Simulation summary

## GeSi3 [P2/m], -2.4% biaxial strain in the (100) plane
GFN1-xTB (tight binding) results
computed band gap: 0.00 eV

## YSc2AlN4 [P2/m]
GW (G0W0 from PBE) results
computed band gap: 0.91 eV

## Mg2STe [P4/mmm]
DFT-r2SCAN results
computed band gap: 1.52 eV

## cubic LaAlO3 [Pm-3m]
GW (G0W0 from PBEsol) results
computed band gap: 4.87 eV
lab value: LaAlO3 (perovskite): band gap = 5.6 eV (d-state bandgap)

## 2H-Ag, +1.5% biaxial strain in (11-20), no Poisson relaxation
rVV10 results
computed band gap: 0.00 eV
lab value: unstrained Ag (Fm-3m): band gap = 0 eV (a metal, no gap)

## Zn2HfSnO6 [R3], uniaxial [11-20] strain of +1%
HSE06@PBE results
computed band gap: 4.52 eV

## Hf3ZrO8 [P-4m2]
HSE06@PBE results
computed band gap: 6.38 eV

## Sn4SSe2Te [Pmmm], shear strain of +6.75% between the [001] and [010] directions
rev-vdW-DF2 results
computed band gap: 0.00 eV

## Mn3ZnC [Pm-3m], (111)-layered antiferromagnetic order
RPBE results
computed band gap: 0.00 eV

## rock-salt CaS [Fm-3m]
HSE06@PBE results
computed band gap: 3.51 eV
lab value: band gap = 4.5 eV

## AuO2 [Cmcm]
rVV10 results
computed band gap: 0.00 eV

## Mo3VS7Se [Cm], shear strain of +3.38% between the [001] and [010] directions
DFT (LDA) results
computed band gap: 0.00 eV

## In2Al3NP4 [Cm]
HSE06@PBE results
computed band gap: 1.38 eV

## anatase TiO2, under biaxial strain of +1.6% in the (100) plane
DFT (LDA) results
computed band gap: 2.08 eV
lab value: unstrained TiO2 (I41/amd): band gap = 3.4 eV

## Mg3Zn5S8 [Pm], under biaxial strain of +2% in the (100) plane
DFT (LDA) results
computed band gap: 2.15 eV

## HfSiO4 [F-43m]
SCAN results
computed band gap: 5.31 eV
lab value: HfSiO4 (amorphous): band gap = 6.0 eV

## SrHfBi2Sb4 [P4/mmm], P = 3 GPa
LDA (VWN) results
computed band gap: 0.00 eV

## Sc2InGaO6 [R3], R3 atomic arrangement with 62% mixed pairs
mBJ results
computed band gap: 4.77 eV

## Mg4S2SeTe [P3m1], -4.5% biaxial strain in (0001), no Poisson relaxation
HSE06@PBE results
computed band gap: 1.96 eV

## In7GaTe4Se4 [Pm], uniaxial [100] strain of -1%
PBE0@PBE results
remark: doubtful: a single step from semilocal orbitals may not be sound here
computed band gap: 1.35 eV

## SnWO5 [Pm]
DFT-PBEsol results
computed band gap: 0.28 eV

## Sn3Si7 [R3m]
DFT (LDA) results
remark: doubtful: the gap is so narrow that the bands may be crossed or inverted
computed band gap: 0.02 eV

## Si2GeO6 [C2], under biaxial strain of -3% in the (001) plane
DFT-HSE06 results
computed band gap: 6.57 eV

## K3Sb [P63/mmc], +2% biaxial strain in the (0001) plane
GW (G0W0 from PBE) results
computed band gap: 0.72 eV
lab value: unstrained K3Sb (α, P63/mmc): band gap = 1.1 eV